Simulation summary

PBE gives cubic HfO2 in Fm-3m (12 GPa) (remark: without LO-TO splitting) a highest zone-center phonon frequency of 611 cm⁻¹. In the lab, HfO2 (P21/c) at ambient pressure shows a highest zone-centre phonon of 773 cm⁻¹ (Raman scattering). PBEsol predicts that Ta3NbO10 in Pm (+1.5% biaxial strain in the (100) plane) has a longest distance from Nb to its first shell of neighbours of 2.249 Å and a strain normal to the (100) plane of -1.058 %.